Task: estimate the PBE+D3(BJ) result for ordered Mg<sub>0.5</sub>Zn<sub>0.5</sub>Te (P3m1, trigonal) ((0001)-plane biaxial strain: +1.6%).
Answer: average volume per atom 31 Å^3/atom

Task: estimate the SCAN result for Cu<sub>2</sub>Ag<sub>3</sub>Co (P4mm, tetragonal).
Answer: magnetization M 0.3 μB per atom

Q: What does DFT (LDA) give for GaInSeTe (R3m, rhombohedral) ((0001)-plane biaxial strain: -3%) (remark: without LO-TO splitting)?
A: The highest-frequency Γ mode without LO–TO splitting is 268 cm⁻¹.

Task: estimate the LAK result for Pb5CdS6 (C2/m) (remark: doubtful).
Answer: conduction-band effective mass 0.25 m₀

Task: estimate the DFT-PBEsol result for CrBiO<sub>3</sub> (R32, rhombohedral) (under uniaxial strain of -1% in the [0001] direction).
Answer: largest on-site spin moment 2.376 μB, E<sub>strain</sub> 0.302 meV per atom and uniaxial stress σ (positive in tension) -0.610 GPa
In the lab, unstrained CrBiO3 (C2/c) shows an ordered moment of 2.55 μB (for Cr, by neutron diffraction).

Task: estimate the DFT-PBEsol result for VWNb<sub>2</sub>O<sub>8</sub> (Cmm2, orthorhombic) (remark: not the ground state).
Answer: DOS near E<sub>F</sub> (about ±0.4 eV) 0.385 states/eV per atom, spin polarization ratio near the Fermi energy 12.25 % and largest on-site spin moment 1.227 μB

Task: estimate the r2SCAN+rVV10 result for ZrTaSe4 (P-3m1).
Answer: average volume per atom 24 Å^3/atom

Q: What does MACE-MPA-0 (machine-learned potential) give for BeMn2S2Se (P3m1) (remark: not the ground state)?
A: The average volume per atom is 20 Å^3/atom.